Calculations on the potassium vanadium telluride KVTe3 (C2221) with MACE-MPA-0 (machine-learned potential) (remark: without LO-TO splitting) yield a highest zone-center phonon frequency of 231 cm-1.
With SG4, we obtain for RbLi2ScSb2 (P-3m1) a hole mass (harmonic mean over directions) of 0.315 m_e, a shear modulus (Hill average) of 19.98 GPa, a Young's modulus (Hill average) of 48.71 GPa, an elastic constant C11 of 73.77 GPa and an elastic constant C12 of 18.78 GPa.
With DFT (r2SCAN), we obtain for the gold aluminum sulfide AuAlS2 (R-3m) a lattice constant a of 3.541 Å, a lattice constant c of 21.43 Å, a density of 6.169 g/cm³, a mean distance to the nearest neighbour of 2.327 Å and a mean distance from Al to its 6 nearest neighbours of 2.407 Å.
With TM, we obtain for NaRhTe2 (R-3m) (remark: doubtful: the gap is so narrow that the bands may be inverted) a hole mass (harmonic mean over directions) of 0.591 m_e.
With DFT (r2SCAN), we obtain for Rb2NaLuF6 (I4/m) a static dielectric constant of 9.
With r²SCAN+D4, we obtain for the indium oxide In2O3 (C2/m) (-3% uniaxial strain along [100]) a volume of 12 Å³/atom. When unstrained In2O3 (R-3c) is measured, the volume is 12.61 Å³/atom (diffraction).
With rVV10, we obtain for GeBiTe3 (R-3) (remark: without LO-TO splitting) a highest zone-center phonon frequency of 264 cm-1.
With HISS, we obtain for BeGaB (F-43m) a bulk modulus of 156 GPa.
Calculations on the Ni-Pd-Ga-Al compound NiPdGaAl (F-43m) with DFT-PBEsol (remark: without LO-TO splitting) yield a highest zone-center phonon frequency of 277 cm-1.
With DFT-PBEsol, we obtain for the zirconium molybdenum nitride ZrMoN (P4/nmm) (-1% uniaxial strain along [110]) a volume of 13 Å³/atom.
With hybrid DFT (HSE06), we obtain for the rubidium beryllium phosphide Rb4BeP2 (R-3m) a calculated band gap of 1.6 eV.
Calculations on TlCd2BO3BrCl (R3) with DFT (r2SCAN) (remark: without LO-TO splitting) yield a highest zone-center phonon frequency of 1246 cm-1.
With OFR2, we obtain for NaCl-type InAs (-3% uniaxial strain along [110]) a volume of 22 Å³/atom. Experiment gives unstrained InAs (F-43m) a volume of 27.79 Å³/atom (diffraction).
Calculations on lithium niobate-type TiFeO3 with rVV10 yield a net magnetic moment of 0.0 μB/atom.
Calculations on the Mo-Co-Ni compound Mo2Co3Ni (P-6m2) with EAM (force field) yield a lowest optical phonon at the zone centre (negative if imaginary) of 49.78 cm⁻¹.
Calculations on Cs3RbCu2AsP (Pm) with vdW-DF3-opt1 yield a mean electron effective mass of 0.39 m_e.